DFT results

We ran GGA-PBEsol on PdCu (R-3m, #166) (pressurized to 6 GPa) and found that its spectral reflectance at 589 nm is 66.78 %, its n at 589 nm is 2.106, its k (589 nm) is 3.964, its n at 193 nm is 1.168 and its k (193 nm) is 1.673.

When C3H3BrN2O3 (P21/m, #11) ((001) in-plane biaxial strain of +0.5%) is calculated with rVV10, the calculated Eg (direct) is 2.888 eV.

When Sn2STe (Amm2) is calculated with DFT-LDA, the atomic volume is 26.0 A^3/atom.

When Pd2SnS6 (C2/m, #12) (constrained to the Pd2GeS6 lattice) is calculated with rev-vdW-DF2, the onset energy of strong light absorption (abs. coeff. 10/μm) is 1.243 eV, the spectral reflectance at 589 nm is 52.86 %, the n at 589 nm is 3.784, the k (589 nm) is 3.037, the n at 193 nm is 2.171 and the k (193 nm) is 1.447.

We ran GLLB-SC on Sc2Ga4AlInO12 (C2, #5) (ε_[100] = -2%, uniaxial) (remark: doubtful: the differences between the cells may be largely numerical noise or rounding) and found that its directional harmonic mean hole mass ⟨1/mh*⟩⁻¹ is 2.829 m_e.

Experimentally, unstrained Ca3SiO (Pnma) has a volume of 20.98 Å³/atom (diffraction). We ran MACE-MPA-0 (machine-learned potential) on Ca3SiO (Imma, #74) ((010) in-plane biaxial strain of -3%) and found that its atomic volume is 20.7 A^3/atom.

We ran r²SCAN on VMoB2 (P-1, #2) and found that its calculated E_gap is 0.00 eV.

We ran GGA-PBEsol on PbNb2O6 (lead metaniobate) (Pmma, #51) and found that its CBM effective mass is 0.64 m_e.

We ran r2SCAN+D3(BJ) on YAlCl6 (C2, #5) (remark: doubtful) and found that its directional harmonic mean hole mass ⟨1/mh*⟩⁻¹ is 1.925 m_e.

When Ti8Mn3Ag (P4/mmm, #123) is calculated with optB88-vdW (remark: doubtful: it includes the strain energy of another functional's geometry), the ΔHf is -0.17 eV atom⁻¹.

We ran HSE on Ruddlesden-Popper Ba2SnO4 (I4/mmm) (+3% shear strain between [110] and [001]) and found that its calculated E_gap is 4.44 eV.

We ran PBEsol+DMFT on Fe3CuPtNi7 (Pmmm, #47) and found that its maximum dynamically screened moment of a d shell in the paramagnetic state is 2.598 Bohr magnetons and its max. instantaneous d moment is 2.796 Bohr magnetons.

When CoPd3Ge2 (P3m1) is calculated with GGA-PBEsol, the D(E) averaged from about 0.4 eV below to about 0.4 eV above EF is 0.572 states/eV per atom, the spin polarization around the Fermi energy is -17.26 % and the largest atomic spin magnetic moment is 0.988 Bohr magnetons.

When Rb2CdGeSe4 (I-4) (I-4 order with 100% unlike pairs) is calculated with r²SCAN, the atomic volume is 32.5 A^3/atom.

Experiment gives unstrained SO2 (Aea2) a volume of 18.45 Å³/atom (143 K, diffraction). When SO2 (Aea2) (+1.6% uniaxial strain along [100]) is calculated with rev-vdW-DF2 (remark: doubtful: two programs disagree under rev-vdW-DF2), the atomic volume is 17.4 A^3/atom.

We ran MACE-MPA-0 (machine-learned potential) on Nb3Mo2VC2N4 (Cm, #8) and found that its bulk modulus K is 347 GPa.

We ran HSE on Ti2RuNiBi2 (I-42d) (+0.8% biaxial strain in the (001) plane) and found that its atomic volume is 19.2 A^3/atom.

When Pb2MoO5 (dilead molybdate) (I4mm, #107) is calculated with HSE (remark: doubtful), the CBM effective mass is 3.03 m_e.

When KInP2S7 (C2, #5) (pressurized to 0.5 GPa) is calculated with HSE, the calculated E_gap is 3.23 eV.

When WPd7 (I4/mmm) (at 6 GPa) is calculated with TM, the D(E) averaged from about 0.2 eV below to about 0.2 eV above EF is 0.723 states/eV per atom.

We ran HSE on MnGe (manganese monogermanide) (P6/mmm, #191) (spin polarization neglected) and found that its D(E) averaged from about 0.4 eV below to about 0.4 eV above EF is 0.641 states/eV per atom and its energy referenced to the solution from a ferromagnetic initial guess is 1586 meV per Mn atom.

We ran HSE on SrHfSe3 (strontium hafnium selenide) (Amm2, #38) and found that its calculated Eg (direct) is 1.436 eV and its median ħω of optical transitions is 4.256 eV.

When a 2D sheet of NbS2 (niobium disulfide) (in-plane uniaxial ε = +1%, ⊥ shortest lattice translation) is calculated with r²SCAN (remark: without LO-TO splitting), the top zone-centre optical mode is 401 1/cm.

When CoZn6Pd (P4/mmm, #123) is calculated with r²SCAN, the atomic volume is 13.2 A^3/atom.

When tetragonal calcium titanate perovskite ((001) in-plane biaxial strain of -4.5%) is calculated with r²SCAN, the ΔE vs. the undeformed cell is 53.67 meV atom⁻¹ and the average in-plane stress (tensile positive) is -17.94 GPa.

We ran PET-OMat-S (machine-learned potential) on In4SnC2Se (P-6m2, #187) and found that its lowest optical-branch frequency at the BZ center (negative for an imaginary mode) is 32.29 1/cm.

We ran PET-OMat-S (machine-learned potential) on Cd4Hg2S5Se (P3m1, #156) and found that its lowest optical-branch frequency at the BZ center (negative for an imaginary mode) is 20.35 1/cm.

When Rh4IrPtAl6 (P4/mmm, #123) is calculated with GGA-PBEsol, the atomic volume is 13.4 A^3/atom.

When Zr2MoCoIr2Si3 (Amm2, #38) (constrained to the Ti2MoCoIr2Si3 lattice) is calculated with r²SCAN, the calculated E_gap is 0.00 eV.

We ran BEEF-vdW on Ba4CuAuAs2 (P4/mmm, #123) and found that its ΔHf is -0.87 eV atom⁻¹.

We ran r²SCAN on AuSi4Sb2 (C2/m) (-1% biaxial strain in the (001) plane) and found that its longest Sb bond length in the first coordination shell is 2.956 Å and its out-of-plane strain normal to (001) is 0.667 %.

We ran AM05 on Ba2NbMoO6 (Fm-3m, #225) (remark: not the ground state) and found that its magnetic moment is 0.00 μB/atom.